DFT results

We ran DD-r2SCANH on ZnTe [F$\bar{4}$3m, no. 216] (external pressure of 2 GPa) and found that its calculated energy band gap is 2.70 eV. In the lab, ZnTe (F-43m) at ambient pressure shows a band gap of 2.39 eV (2 K). We ran r2SCAN on Ti$_{6}$In$_{2}$O [P$\bar{3}$m1, no. 164] and found that its unit-cell edge length a is 5.916 Å, its lattice parameter c is 4.787 Å, its density is 6.098 g/cm3 and its ⟨d$_{NN}$⟩ is 2.294 Å. When V5Mo3 [P4/mmm] (on the lattice of Ta5Mo3) is calculated with HSE06, the density of states within about 0.2 eV of the Fermi energy is 1.168 states/eV per atom. We ran r2SCAN+rVV10 on ordered Cd$_{0.75}$Hg$_{0.25}$Se [R3m, no. 160] and found that its ΔH$_{f}$ is -0.60 eV atom⁻¹. When CsKLuInCl$_{6}$ [R3, no. 146] is calculated with LDA, the m$_{e}$* is 0.90 m0. We ran HSE06 on Pb2Si2CGe3 [Cm] and found that its calculated energy band gap is 0.00 eV. We ran PBEsol on BaCuBSe$_{3}$ [C2/m, no. 12] and found that its m$_{e}$* is 0.34 m0. When tetragonal InGaAl2P4 [P-4m2, no. 115] is calculated with HSE06, the calculated energy band gap is 2.27 eV.